ZrTiNbN3 in P3m1 was studied in PET-MAD-S 1.6 (machine-learned potential), where its enthalpy of formation equals -1.68 eV/atom.

A sheet of CdI<sub>2</sub> (cadmium(II) iodide) (bilayer, 180° twist, I above subsurface I) was studied in HSE06, where its calculated E<sub>gap</sub> equals 3.31 eV.

Within LAK, orthorhombic K<sub>2</sub>TlInO<sub>2</sub>Se<sub>2</sub> in Pmm2 (2:2 superlattice) (remark: doubtful: it includes the strain energy of another functional's geometry) is found to have an enthalpy of formation of -1.05 eV/atom.

Within PBE, tetragonal ordered PbSe<sub>0.5</sub>S<sub>0.5</sub> in P4/nmm (2:2 superlattice) is found to have a density of 7.621 g/cm^3, a mean nearest-neighbour (NN) spacing of 3.009 Å, an a-axis length of 4.323 Å, a lattice constant c of 12.25 Å, an avg. distance from S to its 6 NNs of 3.038 Å and an avg. distance from Se to its 6 NNs of 3.080 Å.

Within PW91, ordered CdTe₀.₂₅S₀.₂₅Se₀.₅ in P2/m (superlattice with a 2 + 2 repeat) (remark: doubtful: it includes the strain energy of another functional's geometry) is found to have an enthalpy of formation of -0.42 eV/atom.

cubic Pt (platinum) in Fm-3m was studied in PBEsol, where its average volume per atom equals 15.0 Å^3/atom. Experimentally, it has a volume of 15.08 Å³/atom (diffraction).

monoclinic W<sub>3</sub>Re in P2/m was studied in r2SCAN, where its enthalpy of formation equals 0.04 eV/atom.

Within PBE, cubic cesium tin tribromide is found to have an enthalpy of formation of -1.34 eV/atom.

Within PBEsol, monoclinic ordered Ta<sub>0.5</sub>Nb<sub>0.5</sub>Sb<sub>2</sub> in P2/m (1:1 superlattice) is found to have an avg. distance from Ta to its 9 NNs of 2.913 Å and an avg. distance from Nb to its 9 NNs of 2.916 Å.

orthorhombic Y<sub>2</sub>MnNiCo<sub>2</sub> in Pmna (2:2 superlattice) was studied in PBEsol, where its enthalpy of formation equals -0.18 eV/atom.

Within optB88-vdW, a sheet of MoSTe (bilayer, 0° twist, S at the hollow site) is found to have a bilayer binding energy of 0.403 J m-2.

tetragonal Cd<sub>4</sub>S<sub>2</sub>TeSe in P-4m2 (1:1 superlattice) was studied in PBEsol, where its density equals 5.364 g/cm^3, its mean nearest-neighbour (NN) spacing equals 2.591 Å, its a-axis length equals 4.300 Å, its lattice constant c equals 12.06 Å, its avg. distance from Te to its 4 NNs equals 2.776 Å and its avg. distance from Se to its 4 NNs equals 2.632 Å.

Within BLYP, MoWN2 in P3m1 (4 + 4 superlattice) is found to have a density of electronic states g(E) within roughly 0.4 eV on either side of the Fermi level of 0.381 states/eV per atom.

Within SevenNet-0 (machine-learned potential), orthorhombic Y<sub>2</sub>Ir<sub>2</sub>MgAl in Pmma (2:2 superlattice) is found to have an enthalpy of formation of -0.71 eV/atom.

tetragonal LaGdPt<sub>2</sub>Bi<sub>2</sub> in P-4m2 (1:1 superlattice) was studied in HSEsol, where its net spin moment equals 1.19 μB/atom.

Within optB88-vdW, monoclinic Zn<sub>4</sub>Se<sub>2</sub>TeS in Pm (2:2 superlattice) is found to have a directionally averaged hole effective mass (harmonic mean) of 0.261 m0.